Computed values

BiSbSeTe2 in #160
functional: HSE06@PBE
remark: doubtful: the gap is so narrow that the bands may be crossed or inverted
calculated band gap Eg: 0.03 eV

(11-20) HgIn surface in #166, 5.6 Å thin film
functional: DFT-PBE
calculated band gap Eg: 0.00 eV
lab value: bulk HgIn (R-3m): band gap 0 eV (a metal, no gap)

2H-WSSe in P63mc, sheet, 1 layer
functional: DFT-HSE06
calculated band gap Eg: 2.40 eV
lab value: WSSe (P3m1): optical gap 1.9 eV (film, 1 layer, 0 K, photoluminescence)

sinoite (Si2N2O), (110) surface, 18.7 Å thin film
functional: HSE06@PBE
calculated band gap Eg: 5.31 eV

(11-20) ordered PbS0.5Se0.5 surface in #166, 4.3 Å thin film
functional: DFT-PBE
calculated band gap Eg: 1.68 eV
lab value: bulk PbS0.5Se0.5 (alloy, Fm-3m): band gap 0.33 eV (300 K)

ZrWS4, sheet
functional: HSEsol
calculated band gap Eg: 0.00 eV

W2MoSi6 in #21
functional: DFT-HSE06
calculated band gap Eg: 0.33 eV

(0001) TiGe surface in #194, 15.2 Å thin film
functional: DFT-r2SCAN
calculated band gap Eg: 0.00 eV

(11-20) PdZn surface in #166, 7.1 Å thin film
functional: DFT-PBEsol
calculated band gap Eg: 0.00 eV

(0001) C40 TaSi2 surface in #180, 6.5 Å thin film
functional: DFT (LDA)
calculated band gap Eg: 0.00 eV
lab value: bulk TaSi2 (P6422): band gap 0 eV (a metal, no gap)

NiClI in #160, isolated sheet, 2-layer stack
functional: rev-vdW-DF2
calculated band gap Eg: 0.00 eV

ordered Hf0.5Zr0.5S2 in #12, isolated sheet, 1 layer thick
functional: HSE06@PBE
calculated band gap Eg: 2.05 eV

(11-20) SiC surface in #166, 13.9 Å thin film
functional: rev-vdW-DF2
calculated band gap Eg: 0.00 eV
lab value: bulk SiC (4H, P63mc): band gap 3.27 eV

(11-20) ordered Sn0.25Ge0.75 surface in #156, film thickness: 8.3 Å, termination: H
functional: PBEsol+D3(BJ)
calculated band gap Eg: 1.11 eV

(11-20) MgHg2STe2 surface in #156, 4.5 Å thin film
functional: PBEsol+D3(BJ)
calculated band gap Eg: 1.82 eV

AlInGa4N6 in Cmm2
functional: DFT (LDA)
calculated band gap Eg: 0.70 eV

(100) ordered AlP0.5As0.5 surface in #31, 3.9 Å thin film
functional: HSEsol
calculated band gap Eg: 2.77 eV

(001) Sr2CuO4 surface in #139, 18.1 Å thin film
functional: DFT-PBE
calculated band gap Eg: 0.00 eV

CaN2 in I4/mmm
functional: DFT-r2SCAN
calculated band gap Eg: 0.00 eV

(11-20) Al3P2As surface in #156, 7.8 Å thin film
functional: DFT-HSE06
calculated band gap Eg: 1.95 eV

ZnGeHfSnO6 in #146
functional: DFT (LDA)
calculated band gap Eg: 1.85 eV

(11-20) ordered Cd0.5Zn0.5O surface in #156, 5.2 Å thin film
functional: DFT-PBE
calculated band gap Eg: 1.12 eV

Mg3Zn2O5 in Immm, (010) surface, 8.6 Å film
functional: DFT-HSE06
calculated band gap Eg: 3.92 eV

(10-11) SrCd2As2 surface in #164, 6.8 Å thin film
functional: HSE06@PBE
calculated band gap Eg: 1.38 eV

(11-20) rhombohedral Bi surface, 6.9 Å thin film
functional: WC
calculated band gap Eg: 0.28 eV
lab value: bulk Bi (R-3m): smallest direct gap 0.01 eV (0 K, L-point gap of a semimetal, indirect band overlap)

Ga2AlN3 in #8
functional: B3LYP
calculated band gap Eg: 4.12 eV
lab value: Ga2AlN3 (alloy, P63mc): band gap 4.09 eV (film, photoluminescence peak)

Sn, (111) film, about 8 Å thick
functional: DFT-HSE06
calculated band gap Eg: 0.00 eV

GeSiP2 in Cm, sheet, 2 layers
functional: PBE0@PBE
calculated band gap Eg: 2.21 eV

(11-20) LaNi2Si surface in #166, 8.0 Å thin film
functional: DFT-PBEsol
calculated band gap Eg: 0.00 eV

rutile GeO2 in P42/mnm, (001) surface, 4.3 Å film
functional: DFT-PBEsol
calculated band gap Eg: 0.54 eV
lab value: bulk GeO2 (rutile, P42/mnm): band gap 4.68 eV

baddeleyite-type HfO2
functional: DFT-PBE
calculated band gap Eg: 4.07 eV
lab value: band gap 5.8 eV (monoclinic)

ordered Ge0.8Si0.2 in #12
functional: HSE06@PBE
calculated band gap Eg: 0.88 eV
lab value: Ge0.8Si0.2 (alloy, Fd-3m): band gap 0.86 eV (single crystal)